First-principles data

DFT-PBEsol gives Al₂LaO₆Ti (R32) (pressurized to 7.5 GPa) an atomic volume of 9.8 Å³ per atom.
SevenNet-0 (machine-learned potential) predicts that GePt₂ (P6₃/mmc) (remark: doubtful: it relaxed to a cell whose proportions differ from the given one's by over 8%) has an atomic volume of 15.8 Å³ per atom.
Measurements on CrN (Fm-3m) find a volume of 8.92 Å³/atom (diffraction). DFT (LDA) gives rock-salt chromium nitride (Fm-3m) (remark: not the ground state) an atomic volume of 8.0 Å³ per atom.
PET-OMat-S (machine-learned potential) gives LiRh2As (Fm-3m) (at 12 GPa) an atomic volume of 12.2 Å³ per atom.
Experiment gives unstrained LaH2 (Fm-3m) a volume of 15.17 Å³/atom (diffraction). PET-OMAD-S (machine-learned potential) gives fluorite-type lanthanum dihydride (+0.75% uniaxial strain parallel to [001]) an atomic volume of 14.6 Å³ per atom.
DFT-PBEsol gives HfTa2NbC4 (I4/mmm) (+0.75% biaxial strain in the (110) plane) an atomic volume of 11.4 Å³ per atom.
As measured, Ag (Fm-3m) has a volume of 16.87 Å³/atom (diffraction). SCAN gives silver (Fm-3m) an atomic volume of 17.0 Å³ per atom.
DFT-r2SCAN gives Hf₂O₆Ti (P-3m1) (pressurized to 5 GPa) an atomic volume of 10.1 Å³ per atom.